Simulation summary

- Ba$_{2}$AlTaO$_{6}$ (Fm$\bar{3}$m), at 2 GPa: SevenNet-0 (machine-learned potential) V/N 13 Å³/atom
- NiPtCl6 (R-3): BLYP total magnetic moment per atom 0.2 μ_B/atom
- CoPtSi4 (P4/mmm): r²SCAN a 3.815 Å, cell length c 5.805 Å, mass density 7.200 g/cc, mean nearest-neighbour (NN) spacing 2.343 Å, minimum first-shell distance around Pt 2.485 Å, d$_{max}$ from Pt to its first coordination shell 2.485 Å
- ZnCd$_{2}$Se$_{3}$ (P3m1), -3% uniaxial strain along [0001]: LDA ΔE vs. the undeformed cell 5.444 meV per atom, uniaxial stress σ (positive in tension) -2.216 GPa
- Ba$_{3}$NAs (P6$_{3}$/mmc): PET-OMAD-S+D3(BJ) (machine-learned potential) (remark: doubtful: the cell is unstable against strain in DFT) C$_{11}$ 80.70 GPa, C$_{12}$ 18.71 GPa, C$_{13}$ 9.32 GPa, C$_{33}$ 85.22 GPa, C$_{44}$ -19.83 GPa
- MgLaPdSi$_{2}$ (I$\bar{4}$m2): r²SCAN ρλ product along [001] 23.59 10⁻¹⁶ Ω m²
- Ti$_{4}$AuC$_{2}$Sb (P$\bar{6}$m2): PET-OMat-S (machine-learned potential) (remark: without LO-TO splitting) top zone-centre optical mode 595 cm⁻¹
- BaSrLa$_{4}$Mg$_{2}$O$_{10}$ (I422): SevenNet-l3i5+D3(BJ) (machine-learned potential) V/N 15 Å³/atom
- Ta$_{5}$Ru$_{3}$ (P4/mmm): r²SCAN V/N 16 Å³/atom
- Ni2ZrGe2 (I4/mmm): SOGGA N(E) within ~0.2 eV of E$_{F}$ 0.638 states/eV per atom, intraband plasma frequency ω$_{p}$ (isotropic average) 4.854 eV, in-plane Drude plasma frequency 4.281 eV, ħω_p,c 5.834 eV, bulk resistivity × MFP, directional mean 10.55 10⁻¹⁶ Ω m², basal-plane ρλ 12.60 10⁻¹⁶ Ω m²
- 1T-SiTe2 (P-3m1), +1% uniaxial strain along [11-20]: LDA avg. Fermi velocity v$_{F}$ 5.206 10⁵ m/s
- MgCdHgZnS$_{4}$ (Pm): PBEsol effective mass of electrons 0.14 mₑ
- SrAlSi (P4/nmm): rev-vdW-DF2 N(E) within ~0.2 eV of E$_{F}$ 0.715 states/eV per atom
- Rb$_{2}$KInBr$_{4}$ (P2/m), -1% uniaxial strain along [001]: r²SCAN a 8.318 Å, b-axis lattice constant 4.808 Å, cell length c 8.236 Å, mass density 3.447 g/cc, mean nearest-neighbour (NN) spacing 3.353 Å, minimum first-shell distance around In 3.335 Å
- PdAuAgIn (I$\bar{4}$m2), -3.6% biaxial strain in the (100) plane: HISS N(E) within ~0.2 eV of E$_{F}$ 0.261 states/eV per atom, avg. Fermi velocity v$_{F}$ 13.62 10⁵ m/s, ΔE vs. the undeformed cell 19.65 meV per atom, average in-plane stress (σ$_{xx}$ + σ$_{yy}$)/2 (tensile > 0) -6.032 GPa
- chalcopyrite AgAlS2 (I-42d), +2.4% biaxial strain in the (001) plane: r²SCAN (remark: without LO-TO splitting) top zone-centre optical mode 441 cm⁻¹
- InGa5As6 (P3m1): MACE-MPA-0+D3(BJ) (machine-learned potential) bulk elastic modulus 69 GPa
- La2RhAu (Amm2): vdW-DF-C09 N(E) within ~0.2 eV of E$_{F}$ 0.643 states/eV per atom, avg. Fermi velocity v$_{F}$ 4.585 10⁵ m/s
- Al$_{4}$N$_{3}$P (Cm): DD-RSH-CAM calculated electronic band gap 1.5 eV
- In$_{2}$AlBN$_{4}$ (I$\bar{4}$), +1% uniaxial strain along [110]: PET-OMat-S (machine-learned potential) V/N 11 Å³/atom
- Al$_{4}$PAs$_{2}$Sb (R3m), +1% uniaxial strain along [0001]: r²SCAN mean strain normal to the load axis -0.196 %
- Ta$_{2}$Se (P4/nmm): r2SCAN+D3(BJ) V/N 19 Å³/atom [experiment: volume = 18.67 Å³/atom (diffraction)]
- NiSi (P6$_{3}$/mmc): LDA V/N 12 Å³/atom [experiment: NiSi (Pnma): volume = 12.10 Å³/atom (diffraction)]
- CoFCl (P21/m): BEEF-vdW V/N 18 Å³/atom
- BaPdGe$_{3}$ (Fmm2): HISS V/N 21 Å³/atom
- V3Pb (Pm-3n), on the lattice of V3Pt: r²SCAN mean nearest-neighbour (NN) spacing 2.462 Å, Pb-site bond length averaged over the 12 nearest neighbours 2.674 Å
- Na$_{2}$GaF$_{5}$ (P4/mmm): HSE06 (remark: without LO-TO splitting) top zone-centre optical mode 627 cm⁻¹
- RuPtO4 (Cmmm), +1.2% biaxial strain in the (001) plane: HSE06 (remark: doubtful: the run may have ended in a false, metastable or unconverged electronic or spin state) lowest zone-center optical phonon frequency (negative if imaginary) -1361 cm⁻¹
- MgV$_{2}$Rh$_{3}$ (P4/mmm), on the lattice of MgTi2Rh3: PBEsol total magnetic moment per atom 0.4 μ_B/atom
- Hf$_{2}$ZnNi$_{3}$Al$_{2}$ (P$\bar{4}$m2): r2SCAN+rVV10 formation energy -0.5 eV per atom
- MgY2Rh2 (Immm): r2SCAN+SOC V/N 21 Å³/atom
- TeSe$_{3}$O (P1): AM05 average ε$_{∞}$ 6.848, zero-frequency electronic refractive index (directional average) 2.617